Y2TeS in P63/mmc by HSE → lowest optical phonon at the zone centre (negative if imaginary) 77.08 cm⁻¹
Ca4PCl5 in C2/m, monoclinic by GGA-PBEsol → lowest optical phonon at the zone centre (negative if imaginary) 56.55 cm⁻¹, mean electronic relative permittivity 3.649, long-wavelength refractive index (mean over directions) 1.910
tetragonal barium tungstate, -3% biaxial strain in the (001) plane, other dimensions held by r²SCAN → lowest optical phonon at the zone centre (negative if imaginary) 55.93 cm⁻¹, mean electronic relative permittivity 3.403, long-wavelength refractive index (mean over directions) 1.845, birefringence (extraordinary less ordinary index) 0.007; vs measured: unstrained BaWO4 (I41/a): refractive index 1.84
PtFe3 in R-3m by GGA-PBEsol → lowest optical phonon at the zone centre (negative if imaginary) 83.44 cm⁻¹